## Sc4AlN5 [I4/mmm]
GGA-PBE results
remark: doubtful: the gap is so narrow that the bands may be crossed or inverted
calculated direct gap E_g,dir: 0.126 eV

## GaAlN2 [Pmn21], +2.4% strain along the [100] axis, no transverse cell relaxation
GGA-PBE results
calculated direct gap E_g,dir: 2.635 eV

## spinel cadmium aluminum selenide
HSE results
calculated direct gap E_g,dir: 2.298 eV
measured: CdAl2Se4 (I-4): band gap 3.08 eV (13 K, optical energy gap)

## Tl2SnTe3 [C2/m]
rev-vdW-DF2 results
remark: doubtful: the gap is so narrow that the bands may be crossed or inverted
calculated direct gap E_g,dir: 0.100 eV

## zinc-blende ZnS, +3% (001) biaxial strain
GW (G0W0@PBE) results
calculated direct gap E_g,dir: 2.886 eV
measured: unstrained ZnS (zincblende, F-43m): band gap 3.66 eV (300 K)

## TaNbO5 [Pmc21]
PBEsol+U results
calculated direct gap E_g,dir: 2.688 eV

## yttrium tantalate (YTaO4) [P21], -1% (001) biaxial strain
HSE06@PBE results
calculated direct gap E_g,dir: 5.306 eV
measured: unstrained YTaO4 (C2/c): band gap 5.0 eV (transmittance)

## SnSi2O6 [C222]
GGA-PBEsol results
calculated direct gap E_g,dir: 3.136 eV

## Ba2ZrTiO6 [P4/mmm], under biaxial strain of +2% in the (001) plane, other dimensions fixed
LDA results
calculated direct gap E_g,dir: 2.112 eV

## AlGaPAs [Pmc21], [001]–[010] shear strain: +1.2%
HSE06@PBE results
calculated direct gap E_g,dir: 2.013 eV

## cubic indium phosphide [F-43m]
GW (G0W0@PBE) results
calculated direct gap E_g,dir: 0.888 eV
measured: band gap 1.35 eV (sphalerite, at Γ)

## Ga2Al2SbAs3 [Fmm2]
HSE06@PBE results
calculated direct gap E_g,dir: 1.381 eV

## HfZrS4, 2D form, uniaxial Δa/a_0 = +3.6% at fixed transverse dimensions, with a the shortest lattice vector
GGA-PBE results
calculated direct gap E_g,dir: 1.381 eV

## BiSbSe2Te, sheet
GGA-PBEsol results
calculated direct gap E_g,dir: 1.190 eV

## SnSi3O8 [Cmmm]
GGA-PBEsol results
calculated direct gap E_g,dir: 3.325 eV

## CsCu2I3 [Cmcm]
GGA-PBE results
calculated direct gap E_g,dir: 1.820 eV